Simulation summary

Calculations on AlZr2Se6 [P3m1] with r2SCAN+rVV10 yield a volume per atom of 24.8 Å^3/atom.
Calculations on Zr2TiO6 [P2/c, #13] with r2SCAN+rVV10 yield a volume per atom of 10.9 Å^3/atom.
With r2SCAN+rVV10, we obtain for ZrRuF8 [C2/m, #12] a volume per atom of 13.0 Å^3/atom.
Calculations on Mn2Rh4SnGe [P4/mmm] with r2SCAN yield a volume per atom of 14.5 Å^3/atom.
With r2SCAN+rVV10, we obtain for Hf2S5 [Pmma, #51] a volume per atom of 21.6 Å^3/atom.
Calculations on BeGa2SiN4 [P3m1, #156] with r2SCAN yield a volume per atom of 10.1 Å^3/atom.
With r2SCAN+rVV10, we obtain for CdTe [Pbca] a volume per atom of 35.1 Å^3/atom. Experiment gives CdTe (F-43m) a volume of 34.01 Å³/atom (diffraction).
With r2SCAN, we obtain for FeBeSi [Fdd2] a volume per atom of 9.6 Å^3/atom.